When trigonal Li2ThN2 (space group P-3m1, trigonal) is calculated with r2SCAN meta-GGA, the formation energy is -1.21 eV per atom.
When orthorhombic yttrium oxide bromide (YOBr) (space group Pmmn, orthorhombic) is calculated with r2SCAN+rVV10, the volume is 23.7 Å³ per atom.
We ran r2SCAN meta-GGA on BaHCl (space group P4/nmm) and found that its volume is 23.4 Å³ per atom. Experimentally, it has a volume of 23.32 Å³/atom (diffraction).
We ran r2SCAN meta-GGA on monoclinic ZnZrSb2O8 (space group P2, monoclinic) and found that its volume is 11.7 Å³ per atom.
We ran r2SCAN+D4 on monoclinic AsTeI (space group P2_1/m, monoclinic) and found that its volume is 33.4 Å³ per atom.
We ran HSE06 hybrid DFT on monoclinic Ba2SiTe4 (space group P2_1/m, monoclinic) and found that its calculated least direct gap is 1.83 eV.
We ran r2SCAN+rVV10 on a (001)-oriented B19 TiPt surface (space group Pmma, orthorhombic) and found that its work function is 4.80 eV.
When orthorhombic CsAg3MgTe3 (space group Pmm2, orthorhombic) is calculated with r2SCAN+rVV10, the calculated band gap is 1.16 eV.
When SrLaCu4 (space group P6/mmm) is calculated with r2SCAN meta-GGA, the magnetic moment is 0.00 μB per atom.
We ran embedded-cluster CASCI(3,5) on r2SCAN orbitals on Cr³⁺-doped K2LiAlF6 at 4 GPa and found that its ²E level is 1.949 eV, its ⁴T2 absorption is 1.913 eV, its Stokes shift of ⁴T2 is 0.331 eV and its emission energy is 1.582 eV.
We ran DFT (PBE) on tetragonal Th3Ga2 (space group P4/mbm, tetragonal) and found that its magnetic moment is 0.00 μB per atom.
We ran an estimate of Eu²⁺'s light (r2SCAN+U ΔSCF and a learned potential's force constants, scaled to measurement) on cubic Na3B7O12 (space group I-43d, cubic) and found that its estimated energy of Eu²⁺'s 5d-4f emission is 2.51 eV.
When a (10-10)-oriented hexagonal NaBaP surface (space group P-62m, hexagonal) is calculated with r2SCAN+rVV10, the ionization energy is 2.45 eV.
We ran r2SCAN+rVV10 on hexagonal barium dibromide (space group P-62m, hexagonal) and found that its volume is 33.4 Å³ per atom. Measurements on BaBr2 (Pnma) find a volume of 33.90 Å³/atom (diffraction).
When CoSi2 on Si, type B, 1/3 B in plane 2, doped to 2.5 × 10²⁰ cm⁻³ is calculated with VASP (PBE), the Fermi level's depth in the slab's own bands is 0.069 eV, the log10 of the n-type contact resistivity is -8.39 Ω cm² and the log10 of the p-type contact resistivity is -9.16 Ω cm².
We ran DFT (PBE) on hexagonal SrAgGe (space group P6_3/mmc, hexagonal) and found that its volume is 26.4 Å³ per atom.